We ran PBE on rhombohedral potassium bismuth sulfide in R-3m and found that its calculated band gap is 1.44 eV. Experimentally, it has a band gap of 1.55 eV (powder, diffuse reflectance).

When a sheet of 2H-WS2 in P63/mmc (2 layers) is calculated with PBE0@PBE, the calculated band gap is 2.64 eV. Experimentally, WS2 (monolayer, P63/mmc) has an optical gap of 1.97 eV (monolayer, photoluminescence).

We ran HSE06@PBE on an ultrathin sheet of monoclinic Ge2BiSb3Te8 in Cm (1 layer) and found that its calculated band gap is 0.68 eV.

We ran HSE06@PBE on the (001) surface plane of moganite (silicon dioxide) (13.7 Å film) and found that its calculated band gap is 4.03 eV. Experiment gives bulk SiO2 (quartz, P3121) a band gap of 9.0 eV (approximate).

We ran LDA on the (100) anti-rutile dititanium nitride surface (7.4 Å film) and found that its calculated band gap is 0.00 eV.

We ran r2SCAN+D3(BJ) on an ultrathin sheet of monoclinic ordered Hf0.8Ti0.2Se2 in C2/m (1 layer) and found that its calculated band gap is 0.44 eV.

When monoclinic ordered In0.25Ga0.25Al0.5Sb0.25As0.75 in Pm is calculated with PBE, the calculated band gap is 0.00 eV.

When monoclinic TiGe2O6 in C2 is calculated with HSE06, the calculated band gap is 6.02 eV.

When rhombohedral yttrium(III) oxide in R-3c is calculated with LDA, the calculated band gap is 4.35 eV. When Y2O3 (Ia-3) is measured, the optical gap is 5.61 eV (polycrystal, Tauc analysis of the UV absorption edge).

We ran HSE06@PBE on cubic calcium fluoride in Fm-3m and found that its calculated band gap is 9.21 eV. In the lab, it shows a band gap of 12.2 eV (fluorite, low temperature).

When the (110) chalcopyrite magnesium silicon phosphide surface (8.1 Å film) is calculated with HSE06@PBE, the calculated band gap is 1.83 eV. In the lab, bulk MgSiP2 (chalcopyrite, I-42d) shows a band gap of 2.34 eV (UV-vis-NIR transmittance).

We ran HSE06@PBE on an ultrathin sheet of monoclinic ordered InSe0.75S0.25 in Cm (1 layer) and found that its calculated band gap is 2.37 eV.